According to HSE06@PBE, SnGe₂SiO₈ (No. 71) has a computed bandgap of 3.43 eV. At the AM05 level, AgNaS (No. 63) shows a hole conductivity effective mass (directional harmonic mean) of 0.502 m_0 and a highest zone-center phonon frequency of the computed cell of 326.7 cm^-1. At the PBEsol level, delta-WN (P-6m2) (+3.6% uniaxial strain along [1-100], other dimensions held) shows a density of electronic states g(E) within roughly 0.2 eV on either side of the Fermi level of 0.526 states/eV per atom, an average Fermi velocity of 6.874 10⁵ m/s and a uniaxial tensile stress (negative in compression) of 21.84 GPa. At the GLLB-SC level, Ta₂O₅ (No. 139) (at 7.5 GPa) shows a computed bandgap of 3.98 eV. In the lab, Ta2O5 (phase not stated) at ambient pressure shows a band gap of 4.0 eV. According to GW (G₀W₀@PBE), AsCl₃ (No. 148) (at 1 GPa) has a computed minimum direct band gap of 5.509 eV. At the PBEsol level, YSeH (No. 187) ([112̄0] axis strained uniaxially by +1.2%) (remark: without LO-TO splitting) shows a highest-frequency Γ mode without LO–TO splitting of 1113 cm^-1. According to r²SCAN, NiCoAl₂ (No. 160) has an average Fermi velocity of 3.007 10⁵ m/s, a spin polarization near the Fermi level of -45.13 % and a largest local spin magnetic moment μ_spin of 1.698 μB. At the LDA level, Ti2Si2MoC5 (R3m) (-0.5% biaxial strain in the (10-10) plane) shows a density of electronic states g(E) within roughly 0.2 eV on either side of the Fermi level of 0.365 states/eV per atom. According to PBEsol, NiFe (No. 12) has a density of electronic states g(E) within roughly 0.2 eV on either side of the Fermi level of 0.868 states/eV per atom, an average Fermi velocity of 3.038 10⁵ m/s, a spin polarization near the Fermi level of -61.71 % and a largest local spin magnetic moment μ_spin of 2.658 μB. As measured, NiFe (alloy, Fm-3m) has an ordered moment of 2.6 μB (for Fe, neutron diffuse scattering). According to AM05, InGaAlP₃ (No. 156) ((0001) plane strained biaxially by +1%) has a total energy per atom referenced to zero strain of 2.154 meV/atom and an avg. in-plane stress (+ = tension) of 1.595 GPa. According to LDA, Al2GaBAs4 (P-42m) (+1.2% biaxial strain in the (001) plane) has a hole conductivity effective mass (directional harmonic mean) of 0.160 m_0. According to MACE-MPA-0 (machine-learned potential), rock-salt ScP (Fm-3m) has an arithmetic mean of the Voigt and Reuss shear moduli of 73.77 GPa, a Young's modulus E in the Hill approximation of 178.2 GPa, a c11 of 239.6 GPa, a c12 of 32.59 GPa, a c44 of 58.65 GPa and a VRH Poisson's ratio of 0.208.